Simulation summary

| formula | space group | case | method | result | experiment |
|---|---|---|---|---|---|
| orthorhombic PtNi3Ge2Si2 | Amm2 | antimony substitutional on germanium (SbGe) (6-fold site), doped with 25% antimony | DFT-PBE | lattice constant a 3.363 Å; lattice constant b 6.681 Å; lattice constant c 9.902 Å; mean distance from the doped site to its 6 nearest neighbours 2.547 Å; change in volume per atom 4.000 % | - |
| B33 ZrNi | Cmcm | - | DFT-PBE | lattice constant a 3.307 Å; lattice constant b 9.978 Å; lattice constant c 4.072 Å | a = 3.262, b = 9.972, c = 4.103 Å (orthorhombic Cmcm, 300 K, powder XRD, on the paper's own axes) |